Computed values

orthorhombic TlInSiS$_{4}$ (space group Pnma, no. 62) was studied in r2SCAN+SOC, where its r2SCAN gap with the coupling equals 2.74 eV.
orthorhombic Ba$_{2}$HgS$_{3}$ (space group Pnma, no. 62) was studied in r2SCAN+SOC, where its r2SCAN gap with the coupling equals 1.79 eV.
Within r2SCAN+SOC, monoclinic Sr$_{2}$UO$_{5}$ (space group P2$_{1}$/c, no. 14) is found to have a r2SCAN gap with the coupling of 2.11 eV.
Within r2SCAN+SOC, orthorhombic Ba$_{3}$P$_{4}$ (space group Fdd2, no. 43) is found to have a r2SCAN gap with the coupling of 0.67 eV.
triclinic Ra$_{2}$CrN$_{3}$ (space group P$\bar{1}$, no. 2) was studied in r2SCAN+SOC, where its r2SCAN gap with the coupling equals 0.86 eV.
Within r2SCAN+SOC, hexagonal Ba$_{2}$Mg$_{2}$As$_{2}$O (space group P6$_{3}$/mmc, no. 194) is found to have a r2SCAN gap with the coupling of 1.40 eV.
tetragonal AcAgS$_{2}$ (space group P$\bar{4}$2$_{1}$m, no. 113) was studied in r2SCAN+SOC, where its r2SCAN gap with the coupling equals 1.67 eV.
KNaIn2Br8 (space group I-4m2) was studied in r2SCAN+SOC, where its r2SCAN gap with the coupling equals 3.28 eV.
C15H14Br2N2O3 (space group P-1) was studied in r2SCAN+SOC, where its r2SCAN gap with the coupling equals 2.55 eV.
Within r2SCAN+SOC, tetragonal CuGa$_{5}$Te$_{8}$ (space group P$\bar{4}$2m, no. 111) is found to have a r2SCAN gap with the coupling of 0.39 eV.
Cs3AlTi2O7 (space group C2/c) was studied in r2SCAN+SOC, where its r2SCAN gap with the coupling equals 4.98 eV.
monoclinic Cs$_{2}$Ce$_{2}$CdS$_{6}$ (space group C2/m, no. 12) was studied in r2SCAN+SOC, where its r2SCAN gap with the coupling equals 1.31 eV.
Br3 Cl1 Th1 (space group C2/m, no. 12) was studied in r2SCAN+SOC, where its r2SCAN gap with the coupling equals 3.53 eV.
rhombohedral La$_{9}$In$_{5}$S$_{21}$ (space group R3, no. 146) was studied in r2SCAN+SOC, where its r2SCAN gap with the coupling equals 2.29 eV.
Experiment gives Cd0.5Zn0.5Se (alloy, F-43m) a band gap of 2.1 eV (experimental value quoted from Adachi's 2009 compilation). rhombohedral ordered Cd$_{0.5}$Zn$_{0.5}$Se (space group R3m, no. 160) was studied in r2SCAN+SOC, where its r2SCAN gap with the coupling equals 1.11 eV.
rhombohedral Sn$_{2}$(SO$_{4}$)$_{3}$ (space group R$\bar{3}$, no. 148) was studied in r2SCAN+SOC, where its r2SCAN gap with the coupling equals 3.77 eV.
Within r2SCAN+SOC, monoclinic LaBiO$_{4}$ (space group C2/c, no. 15) is found to have a r2SCAN gap with the coupling of 1.48 eV.
rhombohedral Na$_{3}$Rh$_{3}$SnO$_{8}$ (space group R$\bar{3}$m, no. 166) was studied in r2SCAN+SOC, where its r2SCAN gap with the coupling equals 1.65 eV.
monoclinic BiCdO$_{2}$F (space group P2$_{1}$/m, no. 11) was studied in r2SCAN+SOC, where its r2SCAN gap with the coupling equals 3.08 eV.
Rb2HgO2 (space group I4/mmm) was studied in r2SCAN+SOC, where its r2SCAN gap with the coupling equals 2.50 eV.
orthorhombic CaGe$_{3}$S$_{4}$ (space group Cmcm, no. 63) was studied in r2SCAN+SOC, where its r2SCAN gap with the coupling equals 0.78 eV.
PbBiNpO6 (space group P42nm) was studied in r2SCAN+SOC, where its r2SCAN gap with the coupling equals 0.60 eV.
orthorhombic K$_{3}$Na$_{3}$N$_{2}$O$_{8}$ (space group Pbcn, no. 60) was studied in r2SCAN+SOC, where its r2SCAN gap with the coupling equals 5.10 eV.
Within r2SCAN+SOC, tetragonal BaSrTi$_{2}$N$_{4}$ (space group P4mm, no. 99) is found to have a r2SCAN gap with the coupling of 1.09 eV.